DFT results

Cd2ZnAsI3 in Pm, no. 6
functional: HSE
calculated Eg: 1.9 eV

TlPt(SO4)2 in C2/m
functional: HSE
calculated Eg: 2.8 eV

SrLa2IrO6 in P2_1/c, no. 14
functional: HSE
calculated Eg: 1.6 eV

C16H28Cu4I4N4O2S2 in P-1, no. 2
functional: r²SCAN+rVV10
calculated Eg: 3.1 eV

Ba4AsSe2I in P2/m
functional: HSE
calculated Eg: 0.9 eV

Li3ErY2Se6 in C2/m, no. 12
functional: HSE
remark: 4f levels left out
calculated Eg: 2.4 eV

AlPSeS3 in P1
functional: HSE
calculated Eg: 3.0 eV

NaLa2OsO6 in P21/c
functional: HSE
calculated Eg: 2.6 eV

Ca3Ti2O7 in Cmc21
functional: HSE
calculated Eg: 4.1 eV
experiment: band gap = 3.94 eV (single crystal, 300 K, optical absorption)

AcH(CN2) in P2_1/m, no. 11
functional: HSE
calculated Eg: 4.6 eV

La2CoInGa in P4/mmm, no. 123
functional: r²SCAN
calculated Eg: 0.0 eV

RbVO2(SO4)·3H2O in P2_1, no. 4
functional: HSE
calculated Eg: 4.7 eV

LiAuF2 in R-3m
functional: HSE
calculated Eg: 2.2 eV

SrLa2H8 in Immm, no. 71
functional: HSE
calculated Eg: 2.1 eV

ordered Sr2Sb0.5As0.5 in P4/mmm, no. 123
functional: HSE
calculated Eg: 0.0 eV

CsAgTeS3 in P2_1/c, no. 14
functional: r²SCAN+rVV10
calculated Eg: 2.1 eV
experiment: CsAgTeS3 (β-KAgTeS3 type): band gap = 2.4 eV

CaNiGe in C2/m, no. 12
functional: HSE
calculated Eg: 0.0 eV

Y2IrAgC in P4/mmm
functional: r²SCAN
calculated Eg: 0.0 eV

Mo5Re24 in I-43m, no. 217
functional: r²SCAN
calculated Eg: 0.0 eV

CaMgBr4 in P2/m, no. 10
functional: r²SCAN+rVV10
calculated Eg: 4.7 eV

ZnSn2F6 in C2/m
functional: HSE
calculated Eg: 4.6 eV

ordered Hf0.5Zr0.5O2 in P2_1/c, no. 14
functional: HSE
calculated Eg: 5.4 eV

K3CdCr2Cl9 in P-3m1, no. 164
functional: r²SCAN+U+rVV10
calculated Eg: 0.0 eV

MoPdP2 in P6_3/mmc, no. 194
functional: HSE
calculated Eg: 0.0 eV

Ti5VCo4 in P4/mmm, no. 123
functional: r²SCAN
calculated Eg: 0.0 eV

CsTc(O2)2NCl in P2_12_12_1, no. 19
functional: r²SCAN
calculated Eg: 2.9 eV

Tl2Ac2Ti3O10 in I4/mmm
functional: HSE
calculated Eg: 2.6 eV

MnSb2O6Te in C2/c, no. 15
functional: HSE
calculated Eg: 3.2 eV

KNaHgBr4 in P21/m
functional: r²SCAN+rVV10
calculated Eg: 2.7 eV

K2AuBr7 in I4/mmm, no. 139
functional: HSE
calculated Eg: 1.8 eV

Y3Sb2P in P-3m1, no. 164
functional: r²SCAN+rVV10
calculated Eg: 0.0 eV

B2 rubidium hydride
functional: HSE
calculated Eg: 3.3 eV
experiment: RbH (Fm-3m): optical gap = 4.91 eV (at an unstated temperature, by optical transmission)